Computed values

- ZrVFe (space group Amm2): DFT (r2SCAN) atomic volume 16 Å3/atom
- hexagonal Lu (space group P6₃/mmc, No. 194), no spin: DFT (r2SCAN) atomic volume 29 Å3/atom [measured: Lu (P63/mmc): volume 29.50 Å³/atom (diffraction)]
- rhombohedral YTa₃C₄ (space group R3̄m, No. 166): DFT (r2SCAN) atomic volume 12 Å3/atom
- cubic pyrochlore Sc₂Ge₂O₇: hybrid DFT (HSE06) atomic volume 10 Å3/atom
- monoclinic ordered In₁.₇₅Ga₀.₂₅O₃ (space group C2/c, No. 15): hybrid DFT (HSE06) atomic volume 13 Å3/atom
- β-GeSe2 (space group P21/c): r²SCAN+rVV10 atomic volume 29 Å3/atom
- Nb5Pt3 (space group Cmmm): DFT (r2SCAN) atomic volume 17 Å3/atom
- V3Te4Se2 (space group C2/m): r²SCAN+rVV10 atomic volume 24 Å3/atom